Co2FeMn [Imm2, orthorhombic] by r2SCAN meta-GGA → logarithmic volume derivative of the magnetic moment 0.43, bulk modulus 174 GPa
Cr2NbSi6 [C222, orthorhombic] by r2SCAN meta-GGA → logarithmic volume derivative of the magnetic moment 6.10, bulk modulus 184 GPa
Cu3LaO4 [Pm-3n, cubic] by r2SCAN meta-GGA → logarithmic volume derivative of the magnetic moment 0.39, bulk modulus 164 GPa
L12 FePd3 [Pm-3m, cubic] by r2SCAN meta-GGA → logarithmic volume derivative of the magnetic moment 0.11, bulk modulus 187 GPa; vs expt.: bulk modulus = 183 GPa (atomically ordered cubic (Cu3Au type), high-pressure powder neutron diffraction)
Ga3NbSc2 [Cmmm, orthorhombic] by r2SCAN meta-GGA → logarithmic volume derivative of the magnetic moment 4.31, bulk modulus 101 GPa
Mn2WAl [Fm-3m] by r2SCAN meta-GGA → logarithmic volume derivative of the magnetic moment 1.15, bulk modulus 150 GPa
MnAl5 [P6322] by r2SCAN meta-GGA → logarithmic volume derivative of the magnetic moment 1.83, bulk modulus 82.0 GPa
TiVMn [Imma] by r2SCAN meta-GGA → logarithmic volume derivative of the magnetic moment 2.78, bulk modulus 109 GPa